According to rigid-ion Morse (force field), Ba6 Ge1 O10 Si1 in No. 121 (+1% biaxial strain parallel to (110), zero out-of-plane strain) has an energy relative to the unstrained cell of 1.584 meV/atom and a mean in-plane stress, positive in tension of 1.427 GPa.

According to Buckingham (force field), rutile (TiO2) (+2% axial strain in the [001] direction) (remark: without LO-TO splitting) has a highest zone-center phonon frequency of 868 cm-1. As measured, unstrained TiO2 (P42/mnm) has a highest zone-centre phonon of 828 cm⁻¹ (300 K, polarised Raman).

At the PBE level, Al8 Co3 Ni5 in No. 47 (constrained to the Ru5Co3Al8 lattice) shows a net magnetic moment of 0.12 μB/atom.

At the PW91 level, SrRuO3 in I4/mcm (+0.75% biaxial strain in the (001) plane) shows a density of states within about 0.2 eV of the Fermi level of 0.518 states/eV per atom, a spin polarisation near the Fermi level of -23.02 % and a largest spin moment on one atom of 1.062 μB. Measurements on unstrained SrRuO3 (Pnma) find an ordered moment of 1.4 μB (for Ru, neutron powder diffraction).

At the PBEsol level, Ni1 Ru3 Y2 in No. 166 (under biaxial strain of +2% in the (11-20) plane) shows a volume of 16.9 Å³/atom.

At the r²SCAN level, In1 Te1 in No. 187 (under biaxial strain of -1.5% in the (0001) plane) shows a hole mass (harmonic mean over directions) of 0.198 m_e. Measurements on unstrained In1 Te1 (tetragonal, I4/mcm) find a hole mass of 0.26 m_e.

According to PBE+D3(BJ), S2 Se1 Sn2 Te1 in No. 156 (ordered, space group P3m1, 20% unlike pairs) has a theoretical band gap of 0.00 eV.

At the SevenNet-l3i5 (machine-learned potential) level, Br6 Cs2 Mg1 Pb1 in No. 25 shows a lowest optical phonon at the zone centre (negative if imaginary) of -106.5 cm⁻¹.

According to r²SCAN, Mo1 S2 Se2 Sn1 in No. 187 (remark: doubtful: it includes the strain energy of another functional's geometry) has a formation energy of -0.42 eV/atom.

At the LDA level, a freestanding sheet of Hf1 Se2 shows a mean distance to the nearest neighbour of 2.635 Å, a height between the outermost atoms of 3.123 Å, a lattice constant a of 3.677 Å and a mean distance from the Se site to its 3 nearest neighbours of 2.635 Å.

According to GW (G0W0@PBE), rutile ZnF2 in P42/mnm has a theoretical band gap of 6.87 eV. Measurements on it find a band gap of 7.0 eV.

According to r²SCAN, Cd4TeS3 in P-43m has a mean electron effective mass of 0.13 m_e.